First-principles data

At the optB86b-vdW level, PbBr2 (Pnnm) shows a V/N of 36.4 Å³/atom. In the lab, PbBr2 (Pnma) shows a volume of 30.32 Å³/atom (diffraction).
According to r2SCAN+rVV10, NaLiGa2S4 (#82) has a V/N of 21.3 Å³/atom.
According to r²SCAN, SrZnSb2 (P4/nmm) has a V/N of 28.0 Å³/atom. In experiments on SrZnSb2 (Pnma), the volume is 28.08 Å³/atom (diffraction).
At the r²SCAN level, MoCoB (#62) shows a V/N of 10.1 Å³/atom. In experiments on it, the volume is 10.39 Å³/atom (diffraction).
According to GGA-PBEsol, Ra3Mg2Hg (#123) has a V/N of 40.5 Å³/atom.
At the r²SCAN level, Li4Ni3Zn3 (#166) shows a V/N of 12.2 Å³/atom.
At the r²SCAN level, Cu3In2Ga (#191) shows a V/N of 17.4 Å³/atom.
According to r²SCAN, defect chalcopyrite CdGa2S4 (I-4) has a V/N of 22.9 Å³/atom. Measurements on it find a volume of 22.37 Å³/atom (diffraction).
According to r2SCAN+rVV10, CuI (#63) has a V/N of 28.5 Å³/atom. In experiments on CuI (F-43m), the volume is 27.74 Å³/atom (diffraction).
At the r2SCAN+rVV10 level, CuNb3O8 (P21/c) shows a V/N of 11.4 Å³/atom. In experiments on it, the volume is 11.67 Å³/atom (diffraction).
According to r2SCAN+D4, Bi2Sb2SI2 (#12) has a V/N of 35.9 Å³/atom.
According to r²SCAN, LiLa2Ru (Fm-3m) has a V/N of 24.1 Å³/atom.
According to r²SCAN, Cd2Pt3O8 (P63mc) has a V/N of 12.9 Å³/atom.
At the r2SCAN+rVV10 level, Tl2PO3 (Pbca) shows a V/N of 17.9 Å³/atom.
According to GGA-PBEsol, Pb2DyTaO6 (C2) has a V/N of 14.4 Å³/atom.
At the r²SCAN level, CeRuBN (#129) shows a V/N of 13.4 Å³/atom.